DFT results

According to DFT-HSE06, a neutral Se interstitial in Be2CdZn2Se5 (space group R3m) (40-atom cell) has a calculated widest gap near the Fermi level of 2.416 eV and a calculated gap between filled and empty levels of 2.416 eV.
At the DFT-r2SCAN level, a neutral tellurium-on-bismuth antisite defect (TeBi) in a sheet of BiSbTe3 (20 atoms per supercell) shows a calculated widest gap near the Fermi level of 0.229 eV and a calculated gap between filled and empty levels of 0.000 eV.
According to optB88-vdW, PoSbBr (space group P3m1) has a calculated widest gap near the Fermi level of 0.350 eV and a calculated gap between filled and empty levels of 0.350 eV.
According to B3LYP, the neutral iodine self-interstitial (I_i) in Ra2AsI (space group R-3m) (28 atoms per supercell) (remark: doubtful) has a calculated widest gap near the Fermi level of 1.281 eV.
According to HISS, YTiNO2 (space group I212121) has a calculated widest gap near the Fermi level of 2.991 eV and a calculated gap between filled and empty levels of 2.991 eV.
According to B1WC, a neutral germanium-on-silicon antisite defect (GeSi) (next to 1 Ge and 3 Si) in ordered Ge0.25Si0.75 (space group Pmm2) (32 atoms per supercell) has a calculated widest gap near the Fermi level of 0.837 eV and a calculated gap between filled and empty levels of 0.837 eV.
At the DFT-HSE06 level, arsenic-site germanium (GeAs) (next to 1 Al and 3 Ga) in GaAl5As3Sb3 (space group P3m1) (1 out of 12) shows a calculated widest gap near the Fermi level of 1.022 eV and a calculated gap between filled and empty levels of 0.000 eV.
According to RS-DDH, RbSbTe2 (space group R-3m) has a calculated widest gap near the Fermi level of 1.132 eV and a calculated gap between filled and empty levels of 1.132 eV.
At the DSH level, Se substituting for S in TeS2 (space group C2) (1 in 16) shows a calculated widest gap near the Fermi level of 1.913 eV and a calculated gap between filled and empty levels of 1.913 eV.
According to mBJ, a neutral silicon-on-germanium antisite defect (SiGe) (site 2 of 5) in ordered Si0.5Ge2.5N4 (space group Pm) (28 atoms per supercell) has a calculated widest gap near the Fermi level of 3.972 eV and a calculated gap between filled and empty levels of 3.972 eV.
Experimentally, TiO2 (Pbcn) has an optical gap of 3.18 eV (nanostructure, roughly, taken as an indirect gap, at an unstated temperature, by EELS and diffuse reflectance, on a nanocrystalline powder). At the r²SCAN+rVV10 level, TiO2-II (space group Pbcn) shows a calculated widest gap near the Fermi level of 3.061 eV and a calculated gap between filled and empty levels of 3.061 eV.
According to HSE06+D3(BJ), selenium-site phosphorus (PSe) in HfSn2Se6 (space group R-3) (1 out of 24) has a calculated widest gap near the Fermi level of 0.320 eV and a calculated gap between filled and empty levels of 0.000 eV.
According to DFT (LDA), In3GaAl2P6 (space group Cm) has a calculated widest gap near the Fermi level of 1.078 eV and a calculated gap between filled and empty levels of 1.078 eV.
According to GW (G0W0 from r²SCAN), mercury-site antimony (SbHg) in MgHgZnS3 (space group C2) (1 out of 5) (remark: doubtful) has a calculated widest gap near the Fermi level of 1.150 eV.
At the HSE12 level, selenium-site sulfur (SSe) (site 1 of 3) in Be2ZnSe3 (space group Cc) (1 out of 18) shows a calculated widest gap near the Fermi level of 3.870 eV and a calculated gap between filled and empty levels of 3.870 eV.
According to MS-B86bl, ZnAlNO (space group Pca21) has a calculated widest gap near the Fermi level of 2.505 eV and a calculated gap between filled and empty levels of 2.505 eV.
According to DFT-r2SCAN, tetragonal SrMoO4 has a calculated widest gap near the Fermi level of 4.124 eV and a calculated gap between filled and empty levels of 4.124 eV.
In experiments on undoped Bi2Te3 (rhombohedral, R-3m), the band gap is 0.14 eV. According to DFT-HSE06, Se substituting for Bi in rhombohedral Bi2Te3 (space group R-3m) (12.5% Se) has a calculated widest gap near the Fermi level of 0.399 eV and a calculated gap between filled and empty levels of 0.000 eV.
At the DFT-HSE06 level, a neutral vacancy on the aluminum sublattice (VAl) in Sr2AlGeAs (space group P-1) (30 atoms per supercell) shows a calculated widest gap near the Fermi level of 0.653 eV and a calculated gap between filled and empty levels of 0.000 eV.
At the PBEsol+D3(BJ) level, Br substituting for S in Rb3KS2 (space group P-4m2) (1 in 8) shows a calculated widest gap near the Fermi level of 1.622 eV and a calculated gap between filled and empty levels of 0.000 eV.
In experiments on undoped YCuO2 (phase not stated), the optical gap is 3.5 eV. At the DD-RSH-CAM level, oxygen-site phosphorus (PO) in delafossite YCuO2 (space group R-3m) (1 out of 26) (remark: doubtful: the cells may be in different spin or electronic states, so their differences needn't come from the stated change) shows a calculated widest gap near the Fermi level of 2.027 eV.
At the HSE12 level, NaAgGa2S4 (space group I-4) shows a calculated widest gap near the Fermi level of 3.335 eV and a calculated gap between filled and empty levels of 3.335 eV.
According to DFT-HSE06, K2ScTlI6 (space group R3) has a calculated widest gap near the Fermi level of 3.322 eV and a calculated gap between filled and empty levels of 3.322 eV.
At the DFT-PBEsol level, SrYCuSeTe2 (space group Cmcm) shows a calculated widest gap near the Fermi level of 0.475 eV and a calculated gap between filled and empty levels of 0.475 eV.
At the HSE12 level, sulfur-site tellurium (TeS) (site 1 of 3) in HfSn3S4Se4 (space group P1) (1 out of 12) shows a calculated widest gap near the Fermi level of 1.288 eV and a calculated gap between filled and empty levels of 1.288 eV.
According to r²SCAN+D4, Ga7NAs6 (space group I-4m2) has a calculated widest gap near the Fermi level of 0.516 eV and a calculated gap between filled and empty levels of 0.516 eV.
In the lab, undoped Cu3V2O8 (P-1) shows a band gap of 2.18 eV (powder, diffuse reflectance). At the GW (G0W0 from r²SCAN) level, Sn substituting for V in alpha-Cu3V2O8 (space group P-1) (1 in 4) (remark: doubtful) shows a calculated widest gap near the Fermi level of 1.208 eV.
Experiment gives undoped ScCuO2 (3-layer polytype, R-3m) an optical gap of 3.88 eV (powder, UV-vis absorption spectra). At the PBEsol0 level, scandium-site indium (InSc) in rhombohedral ScCuO2 (x_In = 14.3%) shows a calculated widest gap near the Fermi level of 4.314 eV and a calculated gap between filled and empty levels of 4.314 eV.
Experiment gives undoped BN (hexagonal, P63/mmc) a band gap of 6.4 eV (approximate). At the r²SCAN+rVV10 level, boron-site gallium (GaB) in hexagonal BN (x_Ga = 12.5%) shows a calculated widest gap near the Fermi level of 2.644 eV and a calculated gap between filled and empty levels of 2.644 eV.
Experiment gives undoped Pb3O4 (red lead, P42/mbc) a band gap of 2.25 eV. At the DFT-HSE06 level, lead-site phosphorus (PPb) (6-fold site) in Pb3O4 (space group P42/mbc) (1 out of 12) shows a calculated widest gap near the Fermi level of 0.789 eV and a calculated gap between filled and empty levels of 0.000 eV.
Measurements on InS (Pnnm) find a band gap of 2.07 eV (orthorhombic, 4.2 K). According to EV93, InS (space group Pnnm) has a calculated widest gap near the Fermi level of 1.824 eV and a calculated gap between filled and empty levels of 1.824 eV.
As measured, SnS2 (P-3m1) has a band gap of 2.2 eV (n-type). At the DFT-HSE06 level, tin-site silicon (SiSn) in SnS2 (space group I41/amd) (1 out of 8) shows a calculated widest gap near the Fermi level of 1.861 eV and a calculated gap between filled and empty levels of 1.861 eV.